DFT results

ZrNiCuAl (F-43m) by DFT (r2SCAN) => density 6.904 g/cm³, mean distance to the nearest neighbour 2.658 Å, lattice constant a 6.139 Å, mean distance from the Zr site to its 8 nearest neighbours 2.658 Å
beryllium telluride (P4₂/mnm, tetragonal) by hybrid DFT (HSE06) (remark: doubtful: it includes the strain energy of another functional's geometry) => energy relative to the wurtzite structure 62.74 meV/atom
CoP₄Ru₃Y₂ (C222, orthorhombic) by DFT (PBEsol) => longitudinal speed of sound in a polycrystal 6.511 km/s, transverse speed of sound in a polycrystal 3.732 km/s, elastic Debye temperature 503.1 K
Al₂AsGa₂Sb₃ (Pmm2, orthorhombic) by PET-OMat-S (machine-learned potential) => elastic Debye temperature 278.2 K
AgCCsSi (Ama2, orthorhombic) by DFT (r2SCAN) (remark: doubtful: the cell and its end members may not have kept one structure) => energy of mixing from CsAgC2 and CsAgSi2 in the P42/mmc structure 258.2 meV/atom
WC-type NbN (P-6m2) by hybrid DFT (HSE06) => theoretical band gap 0.0 eV [measured: NbN (Fm-3m): band gap 0 eV (a metal, no gap)]
La₂MgNZn (P4/mmm, tetragonal), 1.5 GPa by DFT-LDA => density of states within about 0.2 eV of the Fermi level 0.687 states/eV per atom
ordered In₀.₅Ga₀.₅S (P3m1, trigonal) by DFT-LDA => volume 23 Å³/atom